Simulation summary

Crystal, Symmetry, System, Method, Remark, Result, observed
BiNiO3, P-1, -, PBE+U, -, energy of formation -1.4 eV/atom, -
hexagonal RhCo, P-6m2, under biaxial strain of +1% in the (0001) plane, PET-OMat-S (machine-learned potential), -, volume 13 Å³/atom, -
trigonal carborundum, P3m1, at 3 gigapascals, PBE+D3, -, computed smallest direct gap 2.864 eV, "SiC (cubic, F-43m) at ambient pressure: smallest direct gap = 6.0 eV (300 K)"
AlIn3N4, Cm, -, SCAN, -, computed smallest direct gap 0.665 eV, -
Al2SeS, P-6m2, -2.25% biaxial strain in the (0001) plane, r2SCAN+rVV10, -, computed smallest direct gap 2.731 eV, -
trigonal ordered Ga₀.₇₅Al₀.₂₅N, P3m1, -, PBE, -, volume 11 Å³/atom, -
zinc-blende GaAs, F-43m, -3% biaxial strain in the (001) plane, bond-order (force field), -, lowest optical phonon at the zone centre (negative if imaginary) 313.8 cm⁻¹, -
trigonal HfTiMoN₃, P3m1, -, PET-OMat-S (machine-learned potential), -, bulk modulus 252 GPa, -
tetragonal Ga₄PBi₂Sb, I-42m, at 0.5 gigapascals, PET-MAD-S 1.6+D3(BJ) (machine-learned potential), -, volume 27 Å³/atom, -
tetragonal GeZnO₂, P4mm, -, LDA, doubtful, hole mass (harmonic mean over directions) 0.931 m_e, -
monoclinic PrMn₅Ga₇, Cm, -, PBE, -, volume 16 Å³/atom, -
coesite (silicon(IV) oxide), C2/c, -, PBEsol, -, lattice constant a 7.201 Å; lattice constant b 12.50 Å; lattice constant c 7.181 Å; density 2.839 g/cm³; mean distance to the nearest neighbour 1.628 Å; β of the conventional cell 119.5 °, "a = 7.136, b = 12.369, c = 7.174 Å (coesite (monoclinic), single crystal, single-crystal X-ray diffraction, on the paper's own axes), density = 2270 kg/m³ (α tridymite)"
Ga3B3N4As2, P3m1, on the lattice of Ga3B3N4P2, rev-vdW-DF2, -, density of states within about 0.4 eV of the Fermi level 0.320 states/eV per atom, -
hexagonal MoNb₂CN₂, P-6m2, -, MACE-MPA-0 (machine-learned potential), -, bulk modulus 325 GPa, -
tetragonal TmMnP₂, P4/nmm, -, PBE, -, lattice constant a 3.665 Å; lattice constant c 9.612 Å, -
CaBaHfZrO6, Pm, +1% uniaxial strain along [100], r2SCAN, -, mean electron mass 0.68 m_e, -
Cu2O, Pn-3m, +1.5% biaxial strain in the (001) plane, HSE06+D3(BJ), -, computed band gap 2.0 eV, unstrained Cu2O (Pn-3m): band gap = 2.17 eV (yellow series)
cubic MoAg₆, Fm-3m, using the MoHg₆ cell parameters, PBEsol, doubtful, net moment 0.6 μB/atom, -
Sn3S4Se2, -, "sheet, -0.75% uniaxial strain in its plane, at right angles to a shortest lattice vector", PBE+D3, -, mean electron mass 0.34 m_e, -
monoclinic Si₆C₅Ge, Cm, "uniaxial strain ∥ [001]: +1.6%, transverse dimensions constant", PBEsol, -, computed band gap 0.0 eV, -
wurtzite CuCl, P63mc, -, MACE-MPA-0 (machine-learned potential), -, energy of formation -0.5 eV/atom, "CuCl (F-43m): formation enthalpy = -137.2 kJ/mol, or -0.711 eV/atom"
trigonal NbMo₂, P-3m1, "+3.6% equibiaxial strain in (0001), other strain components zero", PBEsol, -, lowest optical phonon at the zone centre (negative if imaginary) 178.9 cm⁻¹, -
BiTeCl, -, "sheet, -0.8% uniaxial strain along a shortest lattice vector", PBE+D3, -, lowest optical phonon at the zone centre (negative if imaginary) 96.88 cm⁻¹, -
PdAu, R-3m, "+2.25% biaxial strain in the (10-10) plane, other dimensions held", PET-MAD-S 1.6 (machine-learned potential), -, "energy relative to the unstrained cell 14.95 meV/atom; mean in-plane stress, positive in tension 6.166 GPa", -
rock-salt indium monoarsenide, -, -, r2SCAN, -, density of states within about 0.2 eV of the Fermi level 0.531 states/eV per atom; mean Fermi velocity 8.074 10⁵ m/s, -
orthorhombic Ga₃AlP₂Sb₂, Pmm2, -, PBEsol, doubtful: the gap is so narrow that the bands may be inverted, mean electron mass 0.05 m_e, -
beta-pyrochlore CsOs₂O₆, -, under biaxial strain of +1.5% in the (001) plane, PET-OMAD-S (machine-learned potential), -, "energy relative to the unstrained cell 5.063 meV/atom; mean in-plane stress, positive in tension 3.659 GPa", -
tetragonal GaAl₆BSb₈, P-42m, -, PBE, -, energy of formation 0.0 eV/atom, -
monoclinic MnVSi₂, P2₁, -1.2% axial strain in the [010] direction, PBEsol, -, longest distance from Si to its first shell of neighbours 2.914 Å; mean transverse strain 0.313 %, -
zinc-blende TaN, F-43m, -, PBEsol, -, density of states at the Fermi level 0.707 states/eV per atom; mean Fermi velocity 3.625 10⁵ m/s; energy relative to the P-62m structure 555.5 meV/atom, -
diantimony tritelluride, -, nanosheet, PBEsol, -, ionization energy 4.9 eV, -
orthorhombic AlGa₂N₃, Fmm2, -, LDA, doubtful: it includes the strain energy of another functional's geometry, energy of formation -0.5 eV/atom, -